MgAg3Au4 (space group #139) | DFT (r2SCAN) | average Mg Bader charge 1.64 e | average Ag Bader charge 0.10 e | average Au Bader charge -0.48 e
Ba8Al10O5(BO3)12 (space group #2) | DFT (r2SCAN) | nearest-neighbour B–O distance 1.34 Å | nearest-neighbour Al–O distance 1.72 Å | nearest-neighbour Ba–O distance 2.68 Å
LiNd4AuO8 (space group Cmmm) | DFT (r2SCAN) | effective mass of electrons along the crystallographic a axis 0.87 m_0 | electron m* (∥ c) 0.87 m_0
scheelite-type DyVO4 | DFT (r2SCAN) (remark: 4f levels left out) | rate of change of the band gap with pressure 4.9 meV/GPa | calculated change in band gap per unit volumetric strain -0.79 eV | calculated dE_g^dir/d ln V -0.79 eV | incompressibility K 161 GPa; vs observed: bulk modulus = 153 GPa (powder, high-pressure XRD in boron nitride)
ZrNiRhAl (space group #216) | DFT (r2SCAN) | Al 3p PDOS per atom integrated over occupied states 2.4 | centre of gravity of the occupied Al 3p states with respect to the Fermi energy -3.32 eV
ZrPdAs (space group #189) | DFT (r2SCAN) | colour parameter L* 74 | a* (CIELAB colour) -1 | color parameter b* 1 | C*ab 2
Sr8P5Se (space group #82) | r2SCAN+rVV10 | real part of the dielectric constant at a wavelength of 633 nm 6.9 | dielectric loss factor ε″ at 633 nm wavelength 0.13
NaMn3Br8 (space group #12) | r2SCAN+U+rVV10 | resistivity × MFP, worst axis 439 ×10⁻¹⁶ Ω m² | current spin polarization 100 %